Calculated properties

MgO (Fm-3m), (001) surface, 4.2 Å film; HSE06@PBE; calculated E_gap 4.98 eV [measured: bulk MgO (Fm-3m): band gap 7.8 eV (direct)]
aluminum orthotantalate (P2/c); HSE06@PBE; calculated E_gap 5.54 eV
indium aluminum arsenide (In2AlAs3) (I-4m2), (100)-oriented surface, 8.4 Å slab; optB88-vdW; calculated E_gap 1.14 eV
Mo2S3Se (Cm); SCAN; calculated E_gap 0.84 eV [measured: Mo2S3Se (alloy, P63/mmc): optical gap 1.79 eV (1 layer, photoluminescence)]
L10 CoNi, (110)-oriented surface, 3.4 Å slab; DFT (PBEsol); calculated E_gap 0.00 eV
platinum zinc oxide (PtZnO2) (P4/nmm), 2D sheet, N = 2 layers; LAK; calculated E_gap 1.21 eV
xenotime yttrium(III) phosphate; rSCAN; calculated E_gap 6.64 eV [measured: optical gap 8.55 eV (powder, 7 K, exciton peak in VUV luminescence excitation spectrum)]
BaO6SrWZn (F-43m); DFT (PBEsol); calculated E_gap 2.99 eV [measured: BaO6SrWZn (Fm-3m): band gap 3.5 eV (powder, 295 K, diffuse reflectance)]
MgCdSe2 (R3m), (11-20) surface, 6.5 Å film; HSE06@PBE; calculated E_gap 2.84 eV
baddeleyite-type hafnium(IV) oxide, (001)-oriented surface, 7.9 Å slab; DFT (PBE); calculated E_gap 4.35 eV [measured: bulk HfO2 (monoclinic, P21/c): band gap 5.7 eV]
HfGeSi4N8 (Pm); DFT (PBE); calculated E_gap 2.75 eV
AlGaNP (Pmc21); DFT (PBEsol); calculated E_gap 0.69 eV
aluminum gallium fluoride (Al2GaF9) (P-3m1); HSE06@PBE; calculated E_gap 8.63 eV
WSTe (R3m), sheet, 1 layer; PBE+D3(BJ); calculated E_gap 1.36 eV
gallium aluminum arsenide (Ga2AlAs3) (P3m1); hybrid DFT (HSE06); calculated E_gap 1.36 eV
vanadium(IV) carbide (P-6m2); DFT (PBEsol); calculated E_gap 0.00 eV [measured: VC (NaCl type, Fm-3m): band gap 0 eV (a metal, no gap)]